Calculated properties

| formula | space group | system | method | remark | result | observed |
|---|---|---|---|---|---|---|
| tetragonal ordered In0.625Ga0.375N | #81 | (001) plane strained biaxially by +1% | PBE | - | strain energy 1.371 meV per atom; mean in-plane stress σ∥ (positive = tensile) 1.560 GPa | - |
| rhombohedral Ti2Ge | #166 | - | PBE | - | heat of formation -0.13 eV atom⁻¹ | - |
| HfZrNb2N4 | P2/m | -0.8% biaxial strain in the (001) plane | PBEsol | - | maximum first-shell Hf–neighbour separation r_max 2.203 angstrom; strain along the (001) plane normal 0.809 % | - |
| tetragonal SnTi2Ba3O9 | #123 | (100) plane strained biaxially by +2.4% | SevenNet-l3i5 (machine-learned potential) | - | volume 14.1 A^3/atom | - |
| 4H-silicon carbide | - | P63mc starting geometry | PBE | without LO-TO splitting | ω_max(Γ) 894 cm-1 | SiC (3-layer polytype, F-43m): highest zone-centre phonon 795 cm⁻¹ (Raman) |
| HfZr3N4 | P-3m1 | P-3m1 order with 12% unlike pairs | WC | - | DOS within ~0.4 eV of EF 0.274 states/eV per atom | - |
| Hf2ZrTiO8 | P-4m2 | at 1.5 GPa | PET-MAD-S 1.6 (machine-learned potential) | - | volume 10.8 A^3/atom | - |
| hexagonal Zn5La | #191 | (0001) plane strained biaxially by -0.8% | PBEsol | doubtful | strain energy 1.268 meV per atom | - |